DFT results

Experiment gives unstrained Al2Te3 (phase not stated) a density of 4.5 g/cm³ (300 K). PBE+D3(BJ) predicts that aluminium telluride (space group P-3m1) (+2.4% strain applied along the [11-20] axis) has a lattice parameter along the a axis of 3.982 Å, a lattice constant c of 9.605 Å, a crystallographic density D$_{x}$ of 5.415 g cm⁻³, an average nearest-neighbor distance of 2.730 Å, a d$_{min}$(Al–first shell) of 2.682 Å and a d$_{max}$ from Al to its first coordination shell of 2.981 Å.

DFT (PBE) predicts that K$_{2}$TaVO$_{6}$ (space group P4mm) has a formation energy per atom of -2.44 eV per atom.

r2SCAN meta-GGA gives CuAu-ordered InGaP$_{2}$ a B$_{0}$ of 77 GPa.

DFT-LDA gives PbAl$_{2}$S$_{4}$ (space group Cccm) (remark: doubtful) a harmonic average of the effective mass of holes over crystal directions of 0.728 mₑ.

DFT (PBEsol) gives Y2GaAlN4 (space group P2/m) a lattice parameter along the a axis of 5.430 Å, a cell parameter along the b axis of 3.234 Å, a lattice constant c of 5.614 Å, a crystallographic density D$_{x}$ of 5.937 g cm⁻³ and an average nearest-neighbor distance of 2.211 Å.

When CoFe (Pm-3m) is measured, the bulk modulus is 188 GPa (300 K). DFT (PBE) predicts that B2 CoFe has a B$_{0}$ of 192 GPa.

r²SCAN+rVV10 gives Nb4TaVC2N4 (space group Cm) (+2% uniaxial strain along [100]) a calculated band gap E$_{g}$ of 0.00 eV.

vdW-DF2 predicts that NaSbO3 (space group P4/mbm) (remark: doubtful: it includes the strain energy of another functional's geometry) has a formation energy per atom of -1.34 eV per atom.